Simulation summary

Pt3S2Se4 (C2/m), sheet, 2 layers | PBE0 | theoretical energy band gap: 1.54 eV
MoC, (11-20) film, about 7 Å thick, with Si for the outermost C | DFT-LDA | theoretical energy band gap: 0.00 eV
NbYN2S (P-6m2) | HSE06@PBE | theoretical energy band gap: 1.15 eV
chromium oxybromide (CrOBr), freestanding sheet | HSEsol | theoretical energy band gap: 2.90 eV
scheelite-type zirconium germanate, (001) face, 7.9 Å slab | optB88-vdW | theoretical energy band gap: 3.81 eV
SiGe (Imm2), (010) surface, 3.9 Å film, hydrogen-capped | GGA-PBEsol | theoretical energy band gap: 1.91 eV; vs experimental value: Si0.5Ge0.5 (alloy, amorphous): optical gap 1.43 eV (film, hydrogenated a-Si,Ge:H, about 50 at.% Ge, magnetron sputtered, Tauc plot)
Mg6SiSnGe (Imm2) | PBEsol+D3 | theoretical energy band gap: 0.17 eV
diplatinum silicide (Pt2Si) (I4/mmm), (100) face, 7.9 Å slab | WC | theoretical energy band gap: 0.00 eV
Hf4PbSnBa2O12 (Pmm2) | HSE06@PBE | theoretical energy band gap: 4.29 eV
bismuth tellurochloride (BiTeCl) (P6_3mc), freestanding sheet, 2-layer-thick film | HSE06@PBE | theoretical energy band gap: 1.71 eV; vs experimental value: bulk BiTeCl (polar hexagonal layered, P63mc): band gap 0.7 eV (optical spectroscopy)
rock salt lead telluride (Fm-3m) | HSE | theoretical energy band gap: 1.01 eV; vs experimental value: band gap 0.31 eV (rock salt, 300 K)
molybdenum trioxide-II (P2_1/m), freestanding sheet, 2-layer-thick film | GLLB-SC | theoretical energy band gap: 3.27 eV; vs experimental value: bulk MoO3 (Pnma): band gap 2.9 eV
MoCoSi (Pnma) | revPBE | theoretical energy band gap: 0.00 eV
BiTeI (P3m1), sheet, 1 layer | DFT-LDA | theoretical energy band gap: 1.47 eV; vs experimental value: bulk BiTeI (trigonal polar layered, P3m1): band gap 0.36 eV (optical spectroscopy)
LiCd (R-3m), (10-10) surface, 6.1 Å film | PBE+D3 | theoretical energy band gap: 0.00 eV
HfO2 (Pca21), (100) surface, 7.8 Å film | AM05 | theoretical energy band gap: 4.07 eV; vs experimental value: bulk HfO2 (monoclinic, P21/c): band gap 6.0 eV (approximate)